Simulation summary

According to r²SCAN, orthorhombic Ti2CuAl [Pmmm, #47] (+3% biaxial strain in the (001) plane) has a V/N of 15.6 Å³/atom.
According to vdW-DF2, orthorhombic BaCa3O4 [Cmmm, #65] has a V/N of 16.8 Å³/atom.
At the PBEsol level, trigonal BeMn2Se2Te [P3m1, #156] (remark: not the ground state) shows a V/N of 23.9 Å³/atom.
According to MACE-MPA-0 (machine-learned potential), tetragonal Ba2HfTaO6 [P4/mmm, #123] (-2% biaxial strain in the (110) plane) has a V/N of 14.1 Å³/atom.
At the PBEsol level, Ba3RuFe2S9 [P-3m1] shows a V/N of 20.3 Å³/atom.
Experimentally, CdO (Fm-3m) at ambient pressure has a volume of 12.94 Å³/atom (diffraction). At the r²SCAN level, CdO [Pm-3m] (at 6 GPa) shows a V/N of 11.8 Å³/atom.
At the EAM (force field) level, orthorhombic Co2Pd6Ni [Fmmm, #69] shows a V/N of 13.7 Å³/atom.
At the HSE06 level, Mo3B4 [Immm] shows a V/N of 9.5 Å³/atom.
According to HSE06, monoclinic BaSbO3 [C2/m, #12] has a V/N of 15.1 Å³/atom.
According to r²SCAN, trigonal Ba3SrPb2O6 [P-3m1, #164] has a V/N of 20.6 Å³/atom.
At the MACE-MPA-0 (machine-learned potential) level, monoclinic NiSi2P3 [Cc, #9] shows a V/N of 17.2 Å³/atom.
According to MACE-MPA-0 (machine-learned potential), monoclinic Ba4Al2Ge2AsP [Pm, #6] (remark: doubtful: it relaxed to a cell whose proportions differ from the given one's by over 8%) has a V/N of 33.5 Å³/atom.